Computed values

compound  symmetry  case  theory  remark  result  expt.
ordered W0.75Mo0.25Se2  Imm2  +3% uniaxial strain along [001], other dimensions held  GFN1-xTB (tight binding)  -  theoretical smallest direct gap 1.230 eV  -
lithium silver bromide (Li4AgBr5)  I4/mmm  -  vdW-DF-cx  -  harmonic mean of the directional hole effective masses 0.497 m_0  -
Pt2Si  I4/mmm  +1% biaxial strain in the (001) plane, other dimensions held  DFT-PBEsol  -  DOS within ~0.2 eV of E_F 0.266 states/eV per atom; average Fermi velocity 9.953 10⁵ m/s; strain energy E_s 4.989 meV per atom; mean in-plane normal stress in the tension-positive convention 5.130 GPa  -
beta-GeTe  -  -  CHGNet 0.3.0 (machine-learned potential)  -  average volume per atom 27.2 A^3/atom  volume 27.16 Å³/atom (diffraction)
ordered SnS0.25Se0.5Te0.25  Pm  -  DFT-HSE06  -  theoretical smallest direct gap 1.097 eV  -
FeCo2Si6  P-3m1  +2% uniaxial strain along [0001]  DFT-PBEsol  -  DOS within ~0.2 eV of E_F 0.517 states/eV per atom; strain energy E_s 2.736 meV per atom; uniaxial stress (tension positive) 3.720 GPa  -
In3N2P  P3m1  -  DFT-PBEsol  -  theoretical density 6.062 g/cm^3; nearest-neighbor distance averaged over all atoms 2.222 angstrom; unit-cell edge length a 3.710 angstrom; lattice constant c 18.54 angstrom; mean first-shell distance at the In site 2.210 angstrom  -
ordered Ba0.5Sr0.5Hf0.5Ti0.5O3  F-43m  -  LAK  -  ΔH_f -3.61 eV per atom  -
ordered Ca3Si0.5Ge0.5N  Fm-3m  -  MACE-MPA-0 (machine-learned potential)  -  average volume per atom 24.0 A^3/atom  -
AlTlNP  R3m  at 3 GPa  DFT-PBEsol  -  DOS at the Fermi level 0.374 states/eV per atom  -
Ni4SiGe3  Pm  -  PET-OMAD-S (machine-learned potential)  -  average volume per atom 12.8 A^3/atom  -
CrTiVN3  P-3m1  -  PET-OMat-S (machine-learned potential)  -  minimum optical phonon frequency ω_min at the Γ point (imaginary modes negative) 99.98 cm⁻¹  -
lithium bismuth oxide (Li7BiO6)  R3  -  DFT-PBEsol  -  average volume per atom 9.8 A^3/atom  -
Fe3NiB2  Fmm2  +2% biaxial strain in the (001) plane, other dimensions held  DFT (LDA)  -  DOS within ~0.2 eV of E_F 1.006 states/eV per atom; spin polarisation in the vicinity of the Fermi level -23.86 %; max. atomic spin moment m_s 1.736 Bohr magnetons; strain energy E_s 11.16 meV per atom; mean in-plane normal stress in the tension-positive convention 10.31 GPa  -
yttrium aluminum nitride (YAlN2)  P3m1  -  DFT-r2SCAN  -  CBM effective mass 0.32 m_0  -
TiSiO4  Cmmm  -  vdW-DF  -  average volume per atom 9.6 A^3/atom  -
Si2SeCTe5  P3m1  -  LDA (VWN)  doubtful  DOS within ~0.2 eV of E_F 0.158 states/eV per atom  -
hafnium tin telluride (HfSnTe4)  -  2D form  DFT-PBE  -  nearest-neighbor distance averaged over all atoms 2.908 angstrom; vertical distance between the top and bottom atoms 3.550 angstrom; unit-cell edge length a 3.979 angstrom; b-axis lattice constant 7.244 angstrom; average distance from the Te site to its 3 nearest neighbors 2.948 angstrom  -
wurtzite ZnO  P63mc  -0.75% biaxial strain in the (0001) plane  PW91  -  average volume per atom 12.1 A^3/atom  unstrained ZnO (P63mc): volume 11.90 Å³/atom (293 K, diffraction)
cristobalite-like BAsO4  -  -  DFT-PBE  -  average volume per atom 12.1 A^3/atom  volume 11.26 Å³/atom (diffraction)
TiSi3O8  P3m1  +3% biaxial strain in the (10-10) plane  DFT-r2SCAN  -  average volume per atom 19.1 A^3/atom  -
Mg4As2S  P-6m2  P-6m2 order with 100% unlike pairs  DFT-PBEsol  -  unit-cell edge length a 4.442 angstrom; lattice constant c 10.63 angstrom; theoretical density 2.551 g/cm^3; nearest-neighbor distance averaged over all atoms 2.500 angstrom  -
Cd2MgSTe2  Imm2  +1% biaxial strain in the (100) plane  DFT (LDA)  -  average volume per atom 29.2 A^3/atom  -
CrZn3Tl2Se4  P-4m2  -  DFT-r2SCAN  -  DOS within ~0.2 eV of E_F 0.316 states/eV per atom; spin polarisation in the vicinity of the Fermi level -33.19 %; max. atomic spin moment m_s 4.048 Bohr magnetons  -
copper manganese bismuth selenide (CuMn2BiSe4)  Cm  -  mBJ  doubtful  theoretical smallest direct gap 1.095 eV  -
cadmium bismuth tantalum oxide (Cd2BiTaO6)  R-3  -1% biaxial strain in the (0001) plane  DFT-PBE  -  strain energy E_s 2.639 meV per atom; mean in-plane normal stress in the tension-positive convention -2.819 GPa  -
tungsten rhenium selenide (W3ReSe8)  Pmm2  -  PBE+D3(BJ)  -  DOS within ~0.4 eV of E_F 0.211 states/eV per atom  -
Pb2HfZrO6  Fm-3m  -  DFT-r2SCAN  -  CBM effective mass 0.29 m_0  -
MgCdZn4O6  P3m1  +0.5% uniaxial strain along [1-100]  DFT (LDA)  doubtful: the gap is so narrow that the bands may be inverted  CBM effective mass 0.13 m_0  -
MoSi2-type Au2Al  I4/mmm  -  LAK  doubtful: it includes the strain energy of another functional's geometry  ΔH_f -0.15 eV per atom  Au2Al (γ): formation enthalpy -104.7 kJ/mol, or -0.3617 eV/atom
ordered BaZr0.5Ti0.5O3  P4/mmm  -  SevenNet-l3i5 (machine-learned potential)  -  shear modulus (VRH average) 92.43 GPa; VRH-averaged elastic modulus E 231.3 GPa; elastic stiffness coefficient c11 280.6 GPa; elastic stiffness coefficient c12 95.63 GPa; elastic stiffness coefficient c13 91.33 GPa; elastic stiffness coefficient c33 278.3 GPa  -
CsMnI3  P63/mmc  +1% biaxial strain in the (0001) plane  DFT-HSE06  -  net spin moment 0.00 μ_B/atom  -